MnCd4Se4Te (I-4, no. 82) was studied in PBEsol+SOC, where its magnetic moment equals 0.5 μB per atom.
Within DFT-LDA, Co3Sr2BaO6 (C2, no. 5) is found to have a magnetic moment of 0.7 μB per atom.
Co7Rh (P-6m2, no. 187) was studied in GGA-PBEsol, where its magnetic moment equals 1.5 μB per atom.
Within GGA-PBEsol, ZrV2Te4 (C2/m) (on the lattice of TiV2Te4) is found to have a magnetic moment of 0.3 μB per atom.
CoFe3 (Immm, no. 71) (ε_biax = +1.5% in the (010) plane) was studied in BEEF-vdW, where its magnetic moment equals 2.4 μB per atom. When unstrained Fe0.75Co0.25 (alloy, Im-3m) is measured, the saturation moment per atom is 2.45 μB (magnetization).
Within GGA-PBEsol, Mn4Hg2SeTe5 (Cm) (on the lattice of Cd4Hg2SeTe5) is found to have a magnetic moment of 1.7 μB per atom.
Cd2Co2AuRhTa2 (P-4m2, no. 115) (ε_biax = +2% in the (110) plane) was studied in GGA-PBEsol, where its magnetic moment equals 0.1 μB per atom.
Ni5MnP (P4/mmm, no. 123) was studied in r2SCAN meta-GGA, where its magnetic moment equals 0.6 μB per atom.